Calculated properties

- RbRuO3 (R-3m): PBEsol cell volume per atom 15 Å3/atom
- CsRbIn2Br4 (C2), C2 order with 67% unlike pairs: PET-MAD-S 1.6 (machine-learned potential) cell volume per atom 40 Å3/atom
- hexagonal intermetallic Mn3Ga (P6_3/mmc, No. 194): PET-OMat-S (machine-learned potential) (remark: not the ground state) cell volume per atom 12 Å3/atom
- Y3O2 (R-3m): LDA cell volume per atom 17 Å3/atom
- gray arsenic, biaxial ε∥ = +2.4%, (0001) plane: LDA cell volume per atom 21 Å3/atom [measured: unstrained As (R-3m): volume = 21.33 Å³/atom (78 K, diffraction)]
- rhombohedral intermetallic Hf3Fe4Sn (R-3m, No. 166): vdW-DF2 cell volume per atom 16 Å3/atom
- alpha-manganese sulphate: PBEsol cell volume per atom 12 Å3/atom [measured: volume = 12.09 Å³/atom (diffraction)]
- Fe3Ni (P4/mmm): PBEsol cell volume per atom 11 Å3/atom